trigonal Cd3S2Se [P3m1, #156] by BLYP (remark: doubtful: it includes the strain energy of another functional's geometry) => formation energy from the elements -0.75 eV per atom
monoclinic La2Ir2Ga3Sb3 [Cm, #8] by rSCAN (remark: doubtful: it includes the strain energy of another functional's geometry) => formation energy from the elements -0.72 eV per atom
γ-TiCu by PET-OMat-S (machine-learned potential) => formation energy from the elements -0.15 eV per atom; vs lab value: formation enthalpy = -22.2 kJ/mol (powder, calorimetry)
SnTa2S4Se2, ultrathin sheet by r2SCAN (remark: doubtful: it includes the strain energy of another functional's geometry) => formation energy from the elements -0.78 eV per atom
hexagonal V2InC [P63/mmc, #194] by PBEsol => formation energy from the elements -0.44 eV per atom
trigonal Na14Co2O9 [P-3, #147] by PBE+U => formation energy from the elements -1.47 eV per atom
rhombohedral HfTi3O8 [R-3m, #166] by MACE-MPA-0 (machine-learned potential) => formation energy from the elements -3.11 eV per atom
TaTe2 [Pa-3] by LDA (remark: doubtful: it includes the strain energy of another functional's geometry) => formation energy from the elements 0.05 eV per atom
monoclinic AgHgAsS3 [Cc, #9] by PBE => formation energy from the elements -0.12 eV per atom
rhombohedral Cs4HfGeCl12 [R-3m, #166] by PET-OMat-S (machine-learned potential) => formation energy from the elements -1.92 eV per atom
cubic Pd2ZnBi [Fm-3m, #225] by PBEsol => formation energy from the elements -0.25 eV per atom
monoclinic AuAlCl4 [C2/m, #12] by LDA (remark: doubtful: it includes the strain energy of another functional's geometry) => formation energy from the elements -1.30 eV per atom
tetragonal Na2TaNbO6 [P4mm, #99] by MACE-MPA-0 (machine-learned potential) => formation energy from the elements -2.68 eV per atom
orthorhombic Mg5ZnS6 [Cmmm, #65] by MACE-MPA-0 (machine-learned potential) => formation energy from the elements -1.27 eV per atom
tetragonal Sn5STe4 [I4/mmm, #139] by PBEsol (remark: doubtful: it includes the strain energy of another functional's geometry) => formation energy from the elements -0.28 eV per atom
tetragonal Cu2CdZnO4 [P4/mmm, #123] by MACE-MPA-0 (machine-learned potential) => formation energy from the elements -0.82 eV per atom
beta-Si3N4, started as P63/m by PBE (remark: doubtful: it includes the strain energy of another functional's geometry) => formation energy from the elements -1.09 eV per atom; vs lab value: formation enthalpy = -828 kJ/mol (powder, 298.15 K, fluorine combustion calorimetry)
monoclinic Y2Sc3N5 [C2/m, #12] by MACE-MPA-0 (machine-learned potential) => formation energy from the elements -1.82 eV per atom
In2AlP3 [P3m1] by PET-MAD-S 1.6 (machine-learned potential) => formation energy from the elements -0.47 eV per atom
trigonal GeSi2 [P3m1, #156] by MACE-MPA-0 (machine-learned potential) => formation energy from the elements 0.02 eV per atom
trigonal CdGe2Br6 [P-3m1, #164] by LDA (remark: doubtful: it includes the strain energy of another functional's geometry) => formation energy from the elements -0.91 eV per atom
GaAlO3 [Cm] by PBE => formation energy from the elements -2.39 eV per atom
hexagonal ZrReS4 [P-6m2, #187] by PBE+D3(BJ) => formation energy from the elements -0.89 eV per atom
YWFe6Co5 [Imm2] by PBE => formation energy from the elements -0.03 eV per atom